Simulation summary

orthorhombic RhAg (Cmmm, no. 65) / MACE-MPA-0 (machine-learned potential) / V/N 16.1 A^3/atom
α-Ge3N4, +1% biaxial strain in the (0001) plane / PBEsol / V/N 12.6 A^3/atom
trigonal HfZrO2 (P321, no. 150) / CHGNet 0.3.0 (machine-learned potential) / V/N 13.1 A^3/atom
monoclinic MgZnO2 (Cm, no. 8), +2% uniaxial strain along [100] / PBE / first-shell Zn bond distance (max.) 2.024 Å / average strain perpendicular to the loading direction -0.642 %
cubic Mo (Im-3m, no. 229) / LAK / mean density of states in a window of roughly ±0.2 eV centred on EF 0.533 states/eV per atom / average vF 8.149 10⁵ m/s / Voigt–Reuss–Hill shear modulus 113.0 GPa / Young's modulus (Voigt–Reuss–Hill average) 293.7 GPa / C11 447.8 GPa / C12 142.3 GPa [measured: shear modulus 120 GPa (bcc), Young's modulus 343 GPa (298 K, wire), C11 465 GPa (bcc, single crystal), C12 176 GPa (bcc, single crystal, 298 K)]
monoclinic InGaAl2N4 (Pm, no. 6), +1% biaxial strain in the (001) plane / WC / hole effective mass mh* harmonically averaged over directions 0.525 m_0
orthorhombic tridymite (SiO2) (C222_1, no. 20), +2% biaxial strain in the (001) plane, other dimensions held / HSE06@PBE / theoretical direct band gap 7.338 eV [measured: unstrained SiO2 (P42/mnm): optical gap 8.75 eV (single crystal, 290 K, optical absorption threshold)]
orthorhombic CdSO4 (Cmcm, no. 63), on the lattice of MgSO4 / PBEsol / me* 0.43 m_0
rhombohedral CaZrPd4Bi2 (R-3m, no. 166) / PBEsol / mean density of states in a window of roughly ±0.2 eV centred on EF 0.253 states/eV per atom
monoclinic BiFe2SbO6 (Cm, no. 8), -1% biaxial strain in the (100) plane / PBE (remark: doubtful) / mean density of states in a window of roughly ±0.2 eV centred on EF 0.144 states/eV per atom / spin polarization near the Fermi level -15.41 %
trigonal NiRu2Al3 (P-3m1, no. 164) / r2SCAN (remark: doubtful: it includes the strain energy of another functional's geometry) / formation enthalpy -0.77 eV atom⁻¹
LaBiTi2O6 (P4/mmm), on the lattice of LaBiAl2O6 / rSCAN / mean density of states in a window of roughly ±0.2 eV centred on EF 0.511 states/eV per atom
hexagonal SnGe (P6_3mc, no. 186) / PBE (remark: doubtful: it includes the strain energy of another functional's geometry) / ΔE relative to P-3m1 -81.04 meV/atom
cubic Pb4SeS3 (Pm-3m, no. 221) / WC / softest optical mode frequency at q = 0 (negative if unstable) 34.02 cm⁻¹
D019 V3Sn (P63/mmc) / PW91 / mean density of states in a window of roughly ±0.2 eV centred on EF 1.296 states/eV per atom
tetragonal CuCo4Ni3 (P-4m2, no. 115) / PBEsol / formation enthalpy 0.04 eV atom⁻¹
rock-salt SiC (Fm-3m, no. 225) / r2SCAN (remark: doubtful: it includes the strain energy of another functional's geometry) / formation enthalpy 0.48 eV atom⁻¹ [measured: SiC (phase not stated): formation enthalpy -65.3 kJ/mol (298 K)]
monoclinic Ti6TaVC4 (Cm, no. 8), at 3 GPa / LDA / mean density of states in a window of roughly ±0.4 eV centred on EF 0.656 states/eV per atom
β-BiI (C2/m), started as C2/m (form 1) / PBE+D3(BJ) / V/N 39.4 A^3/atom [measured: volume 39.78 Å³/atom (diffraction)]
rhombohedral FeZrO3 (R-3, no. 148) / PBEsol (remark: not the ground state) / largest local magnetic moment (spin contribution) 3.528 μ_B
trigonal Ga6P5As (P3m1, no. 156), +2.25% shear strain between [0001] and [1-100] / PBEsol / softest optical mode frequency at q = 0 (negative if unstable) 44.51 cm⁻¹
trigonal AuCrTe2 (P-3m1, no. 164) / PBE / net spin moment 0.80 μB per atom
Ruddlesden-Popper Sr2ZrO4 (I4/mmm, no. 139), -1.6% uniaxial strain along [001] / LDA / strain-induced change in total energy 2.877 meV/atom / σ_uniaxial (tensile > 0) -3.739 GPa
monoclinic In2AlPAs2 (Cm, no. 8), -0.8% uniaxial strain along [010] / LDA / first-shell Al bond distance (max.) 2.451 Å / average strain perpendicular to the loading direction 0.224 %